DFT results

Within DFT-PBEsol, HfTi₂BaO₆ (P4/mmm) (at 16 GPa) is found to have an atomic volume of 10.8 Å³/atom.
As measured, Au (Fm-3m) at ambient pressure has a volume of 16.88 Å³/atom (293 K, diffraction). Within SevenNet-l3i5 (machine-learned potential), Au (Fm-3m) (at 2 GPa) is found to have an atomic volume of 17.9 Å³/atom.
In₂Ba₃O₆ (I4/mmm) was studied in DFT-PBEsol, where its ΔHf equals -2.23 eV atom⁻¹.
As measured, AlTaO4 (C2/m) has a volume of 11.73 Å³/atom (diffraction). Within SevenNet-0 (machine-learned potential), aluminum tantalate (C2/c) is found to have an atomic volume of 9.6 Å³/atom.
Within EAM (force field), Ni₃Co₃Fe₂ (P4mm) (-1.5% biaxial strain in the (001) plane) is found to have an atomic volume of 11.1 Å³/atom.
InBNP (R3m) was studied in PET-MAD-S 1.6 (machine-learned potential), where its ΔHf equals -0.28 eV atom⁻¹.
Experiment gives Si0.75Ge0.25 (diamond-type random alloy, Fd-3m) a highest zone-centre phonon of 502 cm⁻¹ (film, 300 K, Raman scattering). GeSi₃ (R3m) (+4.5% biaxial strain in the (0001) plane, other dimensions held) was studied in Tersoff (force field) (remark: without LO-TO splitting), where its maximum zone-center phonon frequency (no LO-TO splitting) equals 470 1/cm.
Within PET-MAD-S 1.6+D3(BJ) (machine-learned potential), Sn₃HfO₈ (Cmmm) is found to have an atomic volume of 12.1 Å³/atom.
Zr2S3Se (P3m1) was studied in GLLB-SC, where its calculated bandgap energy equals 1.27 eV.
Within DFT-PBE, Al₄CuCdO₈ (F-43m) (-1% biaxial strain in the (001) plane) (remark: doubtful) is found to have an electronic density of states near the Fermi level (within about 0.4 eV) of 0.242 states/eV per atom and a spin polarization around the Fermi energy of -76.69 %.
As measured, Mg2Sn (Fm-3m) has a volume of 25.80 Å³/atom (diffraction). antifluorite magnesium stannide (Fm-3m) was studied in DFT (LDA), where its atomic volume equals 24.7 Å³/atom.
β-H₂CdO₂ (-1.6% biaxial strain in the (0001) plane) was studied in PET-OMAD-S+D3(BJ) (machine-learned potential), where its strain energy per atom equals 2.133 meV per atom and its average in-plane normal stress (+ tensile, − compressive) equals -2.326 GPa.
In the lab, SiC (3C, F-43m) shows a smallest direct gap of 5.8 eV (X5v-X1c critical point transition, assigned with band calculation, reflectivity). 4H-SiC (P63mc) was studied in PBE+D4, where its calculated min. direct gap equals 3.523 eV.
Measurements on Na3Sb (P63/mmc) find a density of 2.67 g/cm³ (hexagonal, calculated density) and a = 5.366 Å. Within DFT-PBE, hexagonal Na3Sb (P63/mmc) is found to have a mass density of 2.662 g/cm3, an average nearest-neighbor distance of 3.136 Å, a length of lattice vector a of 5.367 Å, a length of lattice vector c of 9.540 Å and an avg. NN distance at the Sb site (11 neighbors) of 3.323 Å.
L12 MnNi₃ (-1% biaxial strain in the (111) plane) was studied in MEAM (force field), where its strain energy per atom equals 2.408 meV per atom and its average in-plane normal stress (+ tensile, − compressive) equals -3.503 GPa.
Experiment gives unstrained MnPS3 (C2/m) an ordered moment of 4.43 μB (for Mn, by neutron diffraction). Within DFT (LDA), manganese phosphorus trisulfide (C2/m) (+0.75% uniaxial strain along [010]) is found to have a maximum spin magnetic moment on a single atom of 4.525 Bohr magnetons.
Within DFT-PBEsol, AlZr₅SiC₃ (R3m) is found to have a mass density of 5.782 g/cm3, an average nearest-neighbor distance of 2.408 Å, a length of lattice vector a of 3.303 Å, a length of lattice vector c of 49.90 Å and a mean first-shell distance ⟨R⟩ for the Zr site of 2.300 Å.
Within PBE+U, Nb₂Ni₂CdO₉ (Cmc2₁) is found to have a maximum spin magnetic moment on a single atom of 1.530 Bohr magnetons.
Within DFT-PBEsol, Nb₂FeNaO₆ (P4/mmm) (at 2.5 GPa) is found to have a magnetic moment per atom of 0.33 μ_B/atom.
Al₆SiGe (P-6m2) (+3% uniaxial strain along [1-100], other dimensions held) was studied in DFT-PBE (remark: doubtful: the k-mesh, or the interpolation on it, may be too coarse), where its electronic density of states near the Fermi level (within about 0.2 eV) equals 0.455 states/eV per atom.
Within DFT-PBE, AlGaInScO₆ (R3) is found to have a calculated bandgap energy of 3.11 eV.
Measurements on Al0.75Ga0.25N (alloy, wurtzite, P63mc) find a band gap of 5.25 eV (film, 300 K, deep-UV photoluminescence). Al3GaN4 (Pm-3m) (+2.25% biaxial strain in the (001) plane, other dimensions held) was studied in HSE06@PBE, where its calculated min. direct gap equals 2.764 eV.
Within DFT-PBEsol, CuCo₄ (Cm) (-3% uniaxial strain along [100], other dimensions held) is found to have an average nearest-neighbor distance of 2.387 Å, a shortest Cu nearest-neighbour distance of 2.392 Å and a longest Cu–X distance (X = first-shell neighbor) of 2.474 Å.
In experiments on unstrained Si3N4 (amorphous), the band gap is 5.0 eV (298 K). beta-Si3N4 (P63/m) (-2.25% biaxial strain in the (10-10) plane, other dimensions held) was studied in HSE06@PBE, where its calculated bandgap energy equals 6.09 eV.